DFT results

| Compound | Space group | Method | Result | experimental value |
|---|---|---|---|---|
| hexagonal ordered W₀.₅Mo₀.₅Se₂ | P6̄m2, no. 187 | GW (G₀W₀@PBE) | computed band-gap energy 1.17 eV | W0.5Mo0.5Se2 (monolayer, P63/mmc): optical gap = 1.65 eV (monolayer, 12 K, photoluminescence) |
| cubic CdZnIn₄O₈ | F4̄3m, no. 216 | MACE-MPA-0 (machine-learned potential) | V/N 13.9 A^3/atom | - |